At the HSEsol level, an ultrathin sheet of SnPt3S8 shows a calculated direct gap Eg,dir of 2.603 eV.
At the HSE06@PBE level, an ultrathin sheet of GeBiSbTe4 shows a calculated direct gap Eg,dir of 0.964 eV.
At the DFT-PBE level, ScInGa2O6 (space group R3, rhombohedral) (+2.4% biaxial strain in the (0001) plane) shows a calculated direct gap Eg,dir of 2.537 eV.
At the mBJ level, GeSiN2O (space group P2_1, monoclinic) (+2.25% biaxial strain in the (100) plane, other dimensions held) shows a calculated direct gap Eg,dir of 4.763 eV.
At the HSE06@PBE level, Cd3Bi2S2Cl8 (space group C2/m, monoclinic) shows a calculated direct gap Eg,dir of 3.760 eV.
According to GW (G0W0 from PBE), CsRbMg2Cl6 (space group P-6m2) (-3% biaxial strain in the (0001) plane) has a calculated direct gap Eg,dir of 7.720 eV.
According to HSE06@PBE, beta-GaS (space group P63/mmc) (-0.75% uniaxial strain along [1-100]) has a calculated direct gap Eg,dir of 2.631 eV. As measured, unstrained GaS (P63/mmc) has a smallest direct gap of 2.92 eV (modulated reflectance at room temperature).
At the DFT-HSE06 level, H2CdSiO4 (space group Pm, monoclinic) shows a calculated direct gap Eg,dir of 4.435 eV.
According to DFT-HSE06, Mo2S3Te (space group P3m1, trigonal) (+0.5% uniaxial strain along [11-20]) has a calculated direct gap Eg,dir of 1.121 eV.
At the DFT-PBEsol level, Sn4S7Te (space group R3m, rhombohedral) (+1% biaxial strain in the (0001) plane) shows a calculated direct gap Eg,dir of 0.270 eV.
At the DFT (LDA) level, InSbSe2Te (space group R3m, rhombohedral) (on the lattice of BiSbSe2Te) shows a calculated direct gap Eg,dir of 0.903 eV.
According to DFT-HSE06, Li5AlN2Te (space group P4/mmm, tetragonal) has a calculated direct gap Eg,dir of 1.318 eV.
According to WC, rhombohedral BaTiO3 (space group R3m) (+3% biaxial strain in the (0001) plane) has a calculated direct gap Eg,dir of 2.873 eV. In the lab, unstrained BaTiO3 (tetragonal, P4mm) shows a smallest direct gap of 3.13 eV (single crystal, 298 K, from k^2 extrapolation, optical absorption edge).
At the GW (G0W0 from PBE) level, HfSSe (space group P3m1, trigonal) shows a calculated direct gap Eg,dir of 2.566 eV.
According to DFT-PBEsol, Li2TaNbO6 (space group R-3) has a calculated direct gap Eg,dir of 2.972 eV.
At the GLLB-SC level, GaAl2As3 (space group P3m1, trigonal) (+1% biaxial strain in the (0001) plane) shows a calculated direct gap Eg,dir of 1.665 eV.